When Pb2HgCl6 [I4/mmm] is calculated with r2SCAN meta-GGA, the calculated min. direct gap is 2.240 eV. We ran WC on monoclinic Au$_9$InSn$_2$ [P2] (remark: doubtful: it includes the strain energy of another functional's geometry) and found that its formation energy is -0.07 eV per atom. When MoTe4Br [P-1] (at 2 GPa) is calculated with PBE+D3(BJ), the atomic volume is 27.2 Å3/atom. We ran r2SCAN meta-GGA on trigonal Ta$_2$ZrMoC$_2$ [P3m1] and found that its DOS near E$_F$ (about ±0.2 eV) is 0.551 states/eV per atom. We ran DFT (PBE) on wurtzite magnesium oxide [P6$_3$mc] and found that its lowest optical phonon frequency at Γ (imaginary shown as negative) is 185.9 1/cm and its average electronic part of the relative permittivity is 3.027. When MgO (phase not stated) is measured, the electronic permittivity is 2.95 (square of refractive index, labelled sodium D line). We ran HSE06 hybrid DFT on a free-standing 2D crystal of MoSe6TaZr and found that its calculated band gap is 0.00 eV. When beta-quartz germanium dioxide is calculated with PBE+D3, the calculated min. direct gap is 2.957 eV. Experimentally, GeO2 (rutile, P42/mnm) has a band gap of 4.68 eV. We ran AM05 on orthorhombic TaNi$_3$Cu$_3$Ga [Pmmm] (pressure: 8 GPa) and found that its DOS near E$_F$ (about ±0.2 eV) is 0.910 states/eV per atom. When tetragonal Zr$_2$Al [I4/mcm] ((001)-plane biaxial strain: +1%) is calculated with DFT (PBEsol), the calculated band gap is 0.00 eV. In the lab, unstrained Zr2Al (phase not stated) shows a band gap of 0 eV (metallic, no gap). We ran DFT (PBE) on orthorhombic Hf$_2$ZrTiO$_8$ [Pmm2] and found that its atomic volume is 11.0 Å3/atom. We ran Stillinger-Weber (force field) on rhombohedral CdZn$_4$S$_5$ [R3m] (+2.25% strain applied along the [0001] axis) and found that its atomic volume is 20.9 Å3/atom. When hcp indium [P6$_3$/mmc] is calculated with DFT (PBE), the atomic volume is 27.7 Å3/atom. Experiment gives In (I4/mmm) a volume of 26.02 Å³/atom (diffraction).